First-principles data

* rhombohedral RbGdS₂ (R-3m, No. 166): r²SCAN+rVV10 calculated E_g 2.66 eV; vs expt.: RbGdS2 (R-3m): optical gap 3.86 eV (at room temperature, from photoluminescence excitation spectra, on an Eu-doped single crystal)
* monoclinic niobium oxytriiodide (NbOI₃) (C2, No. 5): r²SCAN+rVV10 calculated E_g 0.99 eV
* orthorhombic Hg₃Te₂At₂ (I2₁2₁2₁, No. 24): HSE calculated E_g 1.84 eV
* cubic Rb₂HfBr₆ (Fm-3m, No. 225): GGA-PBE calculated E_g 3.23 eV
* orthorhombic aluminum oxybromide (AlOBr) (Pmmn, No. 59): HSE06+D3 calculated E_g 5.68 eV
* rhombohedral Hf₃Ti₂Co₅As₅ (R3m, No. 160): r²SCAN calculated E_g 1.45 eV
* orthorhombic Ta₇Nb₃Ir₃Pt₇ (Pmm2, No. 25): GGA-PBE calculated E_g 0.00 eV
* cubic Nb₃Sb₂Te₅ (I-43m, No. 217): HSE calculated E_g 1.26 eV
* CsSb2 (C2/m): r²SCAN+rVV10 calculated E_g 0.84 eV
* rhombohedral SrCa₂WO₆ (R3, No. 146): HSE calculated E_g 4.76 eV
* RbBiP2O7 (P1): DD-r²SCANH with spin-orbit coupling calculated E_g 6.73 eV
* rhombohedral Mn₂Ni₄GaSn (R-3m, No. 166): r²SCAN calculated E_g 0.00 eV
* tetragonal KIn₃S₄ (I422, No. 97): HSE calculated E_g 2.38 eV
* tetragonal GaAlSb₂ (P-4m2, No. 115): DFT-LDA calculated E_g 0.41 eV
* NaBaAlF6 (P42/mmc): DD-r²SCANH with spin-orbit coupling calculated E_g 13.61 eV
* hexagonal LiYGa (P-62m, No. 189): GGA-PBE calculated E_g 0.00 eV